Simulation summary

monoclinic NaRh2O3(OH) (#11) was studied in DFT (r2SCAN), where its average volume per atom equals 10.0 A^3/atom.

When Ag2Te (P21/c) is measured, the volume is 22.56 Å³/atom (297 K, diffraction). Within hybrid DFT (HSE06), orthorhombic Ag2Te (#57) is found to have an average volume per atom of 28.8 A^3/atom.

orthorhombic GeBrCl (#31) was studied in optB86b-vdW, where its average volume per atom equals 28.4 A^3/atom.

hexagonal Zr2ZnC (#194) was studied in DFT (PBEsol), where its average volume per atom equals 16.6 A^3/atom.

In experiments on ThC2 (C2/c), the volume is 14.69 Å³/atom (diffraction). beta-ThC2 was studied in DFT (r2SCAN), where its average volume per atom equals 16.1 A^3/atom.

Within hybrid DFT (HSE06), NaBi3O4I2 (Cm) is found to have an average volume per atom of 21.6 A^3/atom.

Within r2SCAN+D4, orthorhombic WMoSe4 (#25) is found to have an average volume per atom of 22.9 A^3/atom.

LuZrTcBe (P4mm) was studied in DFT (r2SCAN), where its average volume per atom equals 17.9 A^3/atom.